Simulation summary

## La2PtSnO6 (space group R-3)
GGA-PBE results
calculated band-gap energy: 0.00 eV

## wurtzite indium antimonide
SevenNet-0 (machine-learned potential) results
cell volume per atom: 36.6 Å³ per atom
experiment: InSb (F-43m): volume = 33.85 Å³/atom (diffraction)

## AlGa3As4 (space group Cm), Cm order with 46% unlike pairs
PET-OMAD-S (machine-learned potential) results
total energy with respect to the Cm configuration with 42% unlike-atom pairs: 0.314 meV per atom

## monoclinic CuFeMo₂O₈ (space group C2/c)
PBE+U results
formation enthalpy: -1.77 eV per atom

## cubic potassium antimonide (space group Fm3̄m), at 1.5 GPa
GGA-PBEsol results
cell volume per atom: 33.7 Å³ per atom
experiment: K3Sb (Fm-3m) at ambient pressure: volume = 38.29 Å³/atom (diffraction)

## orthorhombic FeZr₂O₅ (space group Cmcm)
PBE+U results
formation enthalpy: -3.29 eV per atom

## rhombohedral PbGeSe₃ (space group R3m)
rev-vdW-DF2 results
average DOS within approximately ±0.2 eV of the Fermi level: 0.459 states/eV per atom

## orthorhombic TiSiS₂ (space group Pmm2), +1% uniaxial strain along [100]
PBE+D3(BJ) results
longest Ti–neighbour distance in the first coordination sphere: 2.522 Å
strain averaged over the two transverse directions: -0.305 %

## silicon-XII
DFT-LDA results
incompressibility: 84 GPa
experiment: bulk modulus = 108 GPa (Si-XII (r8), pressure derivative fixed at 5, compression)

## monoclinic Pd₇Ga₃ (space group C2/m)
r²SCAN results
average DOS within approximately ±0.2 eV of the Fermi level: 0.273 states/eV per atom

## monoclinic SnGe₂SiO₈ (space group P2/m), +1% biaxial strain in the (001) plane, other dimensions held
MACE-MPA-0 (machine-learned potential) results
strain energy per atom: 3.131 meV per atom
mean in-plane stress (negative in compression): 4.918 GPa

## orthorhombic Fe₂PtPd₂Ni₃ (space group Pmm2)
r²SCAN results
average DOS within approximately ±0.2 eV of the Fermi level: 0.637 states/eV per atom
degree of spin polarisation around EF: -46.74 %
max. atomic spin moment ms: 3.405 μB